DFT results

Crystal	Space group	System	Theory	Result	measured
SrBi2O4	C2/m	Y_Bi center (site 1 of 2), dopant: Y, 25%	r2SCAN+rVV10	lattice constant a 20.09 Å; b-axis lattice constant 4.175 Å; lattice parameter c 5.706 Å; ⟨d⟩ from the doped site to its 4 NNs 2.224 Å; change in average atomic volume -3.768 %	-
Os2B3	P6_3/mmc	-	r²SCAN	lattice constant a 2.928 Å; lattice parameter c 12.88 Å; mass density 14.34 g/cm3; average nearest-neighbor distance ⟨d_NN⟩ 2.067 Å; shortest interatomic distance 1.869 Å	a = 2.909, c = 12.945 Å, density = 14.48 g/cm³ (hexagonal, theoretical density)
CaLaPt2Ni6B2	P6/mmm	-	r²SCAN	lattice constant a 5.153 Å; lattice parameter c 7.027 Å	-
InTaO4 (indium tantalate)	Cmmm	-	HSE	lattice constant a 6.740 Å; b-axis lattice constant 6.995 Å; lattice parameter c 3.139 Å; mass density 8.074 g/cm3; average nearest-neighbor distance ⟨d_NN⟩ 2.000 Å; shortest interatomic distance 1.953 Å	-
ordered ZnSnP1.5Sb0.5	C2	-	r²SCAN	lattice constant a 13.00 Å; b-axis lattice constant 5.811 Å; lattice parameter c 5.822 Å; lattice angle β of the conventional cell 116.6 deg	-
V3B2	P4/mbm	Ni_V center (12-fold site), dopant: Ni, 8.33%	r²SCAN	lattice constant a 5.669 Å; lattice parameter c 3.000 Å; ⟨d⟩ from the doped site to its 12 NNs 2.479 Å; change in average atomic volume -1.332 %	-
CaFeSbO5	C2/c	-	r²SCAN	lattice constant a 6.735 Å; b-axis lattice constant 9.203 Å; lattice parameter c 7.340 Å	-
AgInHfS3	Cmcm	-	r²SCAN	lattice constant a 3.637 Å; b-axis lattice constant 15.29 Å; lattice parameter c 10.01 Å; mass density 5.937 g/cm3; average nearest-neighbor distance ⟨d_NN⟩ 2.540 Å; shortest interatomic distance 2.491 Å	-
Zr6Al2P	P-62m	-	r²SCAN	lattice constant a 7.587 Å; lattice parameter c 3.697 Å; mass density 5.696 g/cm3; average nearest-neighbor distance ⟨d_NN⟩ 2.817 Å; shortest interatomic distance 2.667 Å	-
Sc4CuC2Sb	P-6m2	Ga_Sb center, 1/4 substitution	r²SCAN	lattice constant a 3.383 Å; lattice parameter c 13.57 Å; ⟨d⟩ from the doped site to its 12 NNs 3.220 Å; change in average atomic volume -0.467 %	-
ZrNi4In	F-43m	-	r²SCAN	lattice constant a 6.861 Å	-
Y2CN2O2	P63/mmc	-	r²SCAN	lattice constant a 3.707 Å; lattice parameter c 16.37 Å	-